First-principles data

Crystal	Space group	Case	Theory	Result	measured
ScPtAgIn(110) surface	F-43m	7.0-Å-thick slab	HSE06	calculated band gap 0.00 eV	-
Sc3Cu2	P4/mmm	(110) surface, 9.1 Å film	HSE06	work function 3.39 eV	-
V5Cr4Ni(110) surface	P4/mmm	8.2-Å-thick slab	HSEsol	density of states within about 0.2 eV of the Fermi level 0.649 states/eV per atom	-
δ-GaSe	P63mc	-	HSE06@PBE	calculated band gap 1.70 eV	GaSe (P63mc): band gap = 3.0 eV (film, 2 layers, 77 K, scanning tunnelling spectroscopy)